compound & symmetry & case & observed & theory & result \\
\hline
pyrophanite (manganese titanate) & #148 & -1.5% (0001) biaxial strain & - & DFT (PBE) & magnetic moment 0.00 μB per atom \\
trigonal Co$_3$ZnSi$_5$ & #156 & +2.4% (0001) biaxial strain & - & GFN1-xTB (tight binding) & average volume per atom 14.3 Å3/atom \\
MgPbO$_2$ & - & sheet, biaxially strained in plane by +2% & - & HSE06@PBE & computed band-gap energy 2.93 eV \\
orthorhombic SrCaPCl & #47 & lattice fixed to that of SrCaPBr & - & PET-MAD-S 1.6 (machine-learned potential) & frequency of the lowest Γ-point optical mode (negative values denote imaginary frequencies) 60.06 cm-1 \\
GeSi2O6 & C222 & -2% biaxial strain in the (100) plane & - & rigid-ion Morse (force field) & average volume per atom 14.6 Å3/atom \\
trigonal ordered Hg$_{0.5}$Mg$_{0.5}$Se & #156 & - & - & PBE0 & computed band-gap energy 1.22 eV \\
CrVO4-type PVO$_4$ & #63 & collinear AFM, moments changing sign from one (001) plane to the next & - & LAK & magnetic moment 0.00 μB per atom \\
trigonal In$_4$AlGaAs$_4$Sb$_2$ & #156 & -0.8% [1-100] uniaxial strain & - & DFT (PBEsol) & mean transverse strain ε$_{trans}$ 0.253 % \\
monoclinic sodium azide & - & at 1.5 GPa & - & PBEsol+D3(BJ) & hole effective mass (harmonic mean over directions) 2.262 mₑ \\
orthorhombic CsFeGaF$_6$ & #74 & - & - & PBE+U & ΔH$_f$ -2.93 eV per atom \\
trigonal neodymium oxysulfide (Nd$_2$O$_2$S) & #164 & - & volume = 18.31 Å³/atom (diffraction) & SevenNet-0 (machine-learned potential) & average volume per atom 18.8 Å3/atom \\
orthorhombic ordered Ge$_{0.0625}$Si$_{0.9375}$ & #38 & - & - & DFT (r2SCAN) & maximum distance from Ge to its first-shell neighbors 2.393 Å \\